{"compound": "corundum-type rhodium sesquioxide", "method": "LAK", "volume per atom [A^3/atom]": 11.1}
{"compound": "CuY", "space_group": "Pm-3m", "method": "PET-OMATPES (a learned potential that was trained on r²SCAN), at its own relaxed structure and not DFT's", "formation enthalpy [eV per atom]": -0.24, "experimental value": "formation enthalpy = -39 kJ/mol"}
{"compound": "HfB2O5", "space_group": "P21/c", "method": "MS2", "compression modulus [GPa]": 241, "experimental value": "bulk modulus = 223 GPa (single crystal, synchrotron single-crystal X-ray diffraction in a diamond anvil cell)"}
{"compound": "Cs2Hg3S4", "space_group": "Ibam", "method": "B3LYP", "a [Å]": 6.520, "b lattice parameter [Å]": 12.291, "lattice parameter c [Å]": 14.873, "experimental value": "a = 6.278, b = 11.601, c = 14.431 Å (293 K, diffraction, on the paper's own axes)"}
{"compound": "alpha-dibismuth trimolybdenum dodecaoxide", "method": "PBE+D3", "remark": "D3 may have made this false; it relaxed far from the starting structure", "high-frequency dielectric constant": 5.29}
{"compound": "BaV2O6·H2O", "space_group": "P212121", "method": "vdW-DF3-opt2", "shear modulus (isotropic average) [GPa]": 18.0, "E (polycrystalline average) [GPa]": 46.2, "Poisson's ratio (polycrystalline average)": 0.282, "single-crystal elastic constant C11 [GPa]": 63.5, "single-crystal elastic constant C12 [GPa]": 31.4, "single-crystal elastic constant C13 [GPa]": 24.7}
{"compound": "L12 LuPt3", "method": "DFT (LDA)", "formation enthalpy [eV per atom]": -1.08}
{"compound": "gallium trifluoride", "space_group": "R-3c", "system": "on the r2SCAN structure", "method": "G₀W₀@HSE06", "computed lowest direct bandgap [eV]": 10.89, "experimental value": "band gap = 9.6 eV (rhombohedral)"}
{"compound": "Ca2Ta2O7", "space_group": "C2", "method": "r²SCAN+D3", "remark": "of the electrons alone, at long wavelengths", "index of refraction (n)": 2.07, "double refraction": 0.0115}
{"compound": "cubic CoSe2", "space_group": "Pa-3", "method": "DFT (LDA)", "net magnetization [μB/atom]": 0.00}
{"compound": "Ba2NbO6Tb", "space_group": "I4/m", "method": "PBE+D3", "remark": "of the electrons alone, at long wavelengths", "index of refraction (n)": 2.20, "double refraction": 0.0216}
{"compound": "bismuth telluride iodide", "space_group": "P3m1", "method": "LAK", "a [Å]": 4.507, "lattice parameter c [Å]": 7.207, "experimental value": "a = 4.339 Å"}
{"compound": "α-Li2IrO3", "space_group": "C2/m", "method": "DFT (PBEsol)", "computed bandgap [eV]": 0.00, "experimental value": "band gap = 0.34 eV (optical conductivity onset)"}
{"compound": "vacancy-ordered double perovskite Cs2TeBr6", "space_group": "Fm-3m", "method": "LAK", "a [Å]": 11.022, "experimental value": "a = 10.869 Å (powder, synchrotron X-ray diffraction)"}
{"compound": "bismuth selenoiodide", "space_group": "Pnma", "method": "HSE06+D3", "a [Å]": 8.511, "b lattice parameter [Å]": 4.161, "lattice parameter c [Å]": 10.336, "experimental value": "a = 8.707, b = 4.22, c = 10.584 Å (on the paper's own axes)"}
{"compound": "tetragonal gadolinium dicarbide", "method": "BLYP", "volume per atom [A^3/atom]": 15.4}